stibnite Sb2S3 (space group Pnma) by optB86b-vdW → unit-cell parameter a 11.365 angstrom, lattice parameter b 3.865 angstrom, unit cell dimension c 11.081 angstrom; vs lab value: a = 11.282, b = 3.83, c = 11.225 Å (diffraction, on the paper's own axes)
cadmium thiogallate (CdGa₂S₄) by r2SCAN0 → unit-cell parameter a 5.589 angstrom, unit cell dimension c 10.172 angstrom; vs lab value: a = 5.577, c = 10.08 Å (thiogallate)
orthorhombic In₂O₄Sr (space group Pnma, No. 62) by optB86b-vdW → unit-cell parameter a 9.864 angstrom, lattice parameter b 3.295 angstrom, unit cell dimension c 11.552 angstrom; vs lab value: a = 9.809, b = 3.265, c = 11.449 Å (diffraction, on the paper's own axes)
monoclinic O₃Sm₂ by DFT (PBEsol) → unit-cell parameter a 14.116 angstrom, lattice parameter b 3.597 angstrom, unit cell dimension c 8.801 angstrom, β 99.86 degrees; vs lab value: a = 14.16, b = 3.621, c = 8.84 Å (powder X-ray diffraction, on the paper's own axes)
magnesite (CMgO₃) by revPBE+D3 → unit-cell parameter a 4.673 angstrom, unit cell dimension c 15.041 angstrom; vs lab value: a = 4.633, c = 15.016 Å (magnesite, synthetic)
GdPd3 (space group Pm-3m) by AM05 → unit-cell parameter a 4.070 angstrom; vs lab value: a = 4.085 Å (304 K, X-ray diffraction)
monoclinic GeIn₂Na₂Se₆ (space group Cc, No. 9) by SCAN → unit-cell parameter a 12.690 angstrom, lattice parameter b 8.208 angstrom, unit cell dimension c 12.910 angstrom, β 108.66 degrees
1T-S₂Zr (space group P-3m1, No. 164) by revTPSS (remark: it relaxed far from the starting structure) → unit-cell parameter a 3.662 angstrom, unit cell dimension c 7.569 angstrom; vs lab value: a = 3.662 Å (hexagonal)
orthorhombic BiMg₂O₆V (space group Pnma, No. 62) by PBE0 → unit-cell parameter a 12.317 angstrom, lattice parameter b 5.440 angstrom, unit cell dimension c 7.908 angstrom
monoclinic Cl₅KPb₂ (space group P2₁/c, No. 14) by AM05 (remark: it relaxed far from the starting structure) → unit-cell parameter a 8.854 angstrom, lattice parameter b 8.067 angstrom, unit cell dimension c 12.609 angstrom, β 90.19 degrees
orthorhombic CaGa₂O₄ (space group Pna2₁, No. 33) by r2SCAN meta-GGA → unit-cell parameter a 10.329 angstrom, lattice parameter b 7.727 angstrom, unit cell dimension c 9.133 angstrom; vs lab value: a = 10.189, b = 7.725, c = 9.032 Å (diffraction, on the paper's own axes)
wurtzite GaN (space group P63mc) by r2SCAN+D3 → unit-cell parameter a 3.174 angstrom, unit cell dimension c 5.168 angstrom; vs lab value: a = 3.189, c = 5.184 Å (α)
monoclinic Hg₃Te₄Tl₂ (space group C2/c, No. 15) by PBE0 → unit-cell parameter a 13.160 angstrom, lattice parameter b 7.364 angstrom, unit cell dimension c 14.422 angstrom, β 116.46 degrees
orthorhombic BaF₄Zn (space group Cmc2₁, No. 36) by vdW-DF-cx → unit-cell parameter a 4.223 angstrom, lattice parameter b 14.501 angstrom, unit cell dimension c 5.806 angstrom; vs lab value: a = 4.204, b = 14.573, c = 5.848 Å (290 K, diffraction, on the paper's own axes)
antifluorite K₂Te by rev-vdW-DF2 → unit-cell parameter a 8.128 angstrom; vs lab value: a = 8.15 Å (fluorite, X-ray diffraction)
Heusler MnNi₂Sn by r2SCAN meta-GGA → unit-cell parameter a 6.021 angstrom; vs lab value: a = 6.053 Å (X-ray diffraction)
gamma-tungsten oxide (O₄₉W₁₈) by rVV10 → unit-cell parameter a 14.223 angstrom, lattice parameter b 3.834 angstrom, unit cell dimension c 17.950 angstrom, β 110.55 degrees; vs lab value: a = 18.329, b = 3.784, c = 14.037 Å (polycrystal, powder X-ray diffraction, on the paper's own axes)
orthorhombic NiO₄S (space group Cmcm, No. 63) by PBE0 → unit-cell parameter a 5.153 angstrom, lattice parameter b 7.897 angstrom, unit cell dimension c 6.384 angstrom; vs lab value: a = 5.155, b = 7.842, c = 6.338 Å (diffraction, on the paper's own axes)
HfGeO4 (space group I41/a) by optB86b-vdW → unit-cell parameter a 4.872 angstrom, unit cell dimension c 10.529 angstrom; vs lab value: a = 4.862, c = 10.497 Å
wittichenite (BiCu₃S₃) by LAK → unit-cell parameter a 6.945 angstrom, lattice parameter b 8.055 angstrom, unit cell dimension c 10.512 angstrom; vs lab value: a = 6.716, b = 7.723, c = 10.395 Å (diffraction, on the paper's own axes)
monoclinic B₃Cd₄LuO₁₀ (space group Cm, No. 8) by PBE0 → unit-cell parameter a 7.920 angstrom, lattice parameter b 15.744 angstrom, unit cell dimension c 3.459 angstrom, β 99.96 degrees
orthorhombic PRe₂ (space group Pnma, No. 62) by HSE06+D3 → unit-cell parameter a 5.461 angstrom, lattice parameter b 2.898 angstrom, unit cell dimension c 9.883 angstrom; vs lab value: a = 5.54, b = 2.939, c = 10.04 Å (diffraction, on the paper's own axes)
cubic Be₃Mn₄O₁₂SSi₃ (space group P-43n, No. 218) by vdW-DF2 → unit-cell parameter a 8.395 angstrom; vs lab value: a = 8.29 Å (helvite, approximate, natural mineral)
NiTa2O6 (space group P42/mnm) by vdW-DF2 → unit-cell parameter a 4.843 angstrom, unit cell dimension c 9.325 angstrom; vs lab value: a = 4.722, c = 9.15 Å (tri-rutile, powder, diffraction)
hcp Hf (space group P6₃/mmc, No. 194) by r2SCAN meta-GGA → unit-cell parameter a 3.198 angstrom, unit cell dimension c 5.047 angstrom; vs lab value: a = 3.194, c = 5.051 Å (hcp, 298 K, average for 100% Hf samples)
fluorite-type AuGa₂ by r2SCAN0 → unit-cell parameter a 6.033 angstrom; vs lab value: a = 6.075 Å (fluorite type)
K3Cr2P3S12 (space group P21/c) by optB88-vdW (remark: it relaxed far from the starting structure) → unit-cell parameter a 9.706 angstrom, lattice parameter b 11.922 angstrom, unit cell dimension c 19.431 angstrom, β 113.71 degrees
CrB-type HfPt by r2SCAN-L → unit-cell parameter a 3.408 angstrom, lattice parameter b 10.341 angstrom, unit cell dimension c 4.289 angstrom
Cs2TeI6 (space group Fm-3m) by DFT (PBEsol) → unit-cell parameter a 11.601 angstrom; vs lab value: a = 11.709 Å (300 K, time-of-flight neutron powder diffraction)
α-O₃SiSr by rev-vdW-DF2 → unit-cell parameter a 12.345 angstrom, lattice parameter b 7.151 angstrom, unit cell dimension c 10.935 angstrom, β 111.53 degrees; vs lab value: a = 12.305, b = 7.129, c = 10.861 Å (single crystal, single-crystal diffraction, on the paper's own axes)
orthorhombic CeSi (space group Pnma, No. 62) by PBE+D3 → unit-cell parameter a 8.100 angstrom, lattice parameter b 3.829 angstrom, unit cell dimension c 5.761 angstrom; vs lab value: a = 8.3, b = 3.955, c = 5.952 Å (diffraction, on the paper's own axes)
tetragonal BBe₄ (space group P4/nmm, No. 129) by optB88-vdW → unit-cell parameter a 3.342 angstrom, unit cell dimension c 6.995 angstrom; vs lab value: a = 3.369, c = 7.05 Å (diffraction)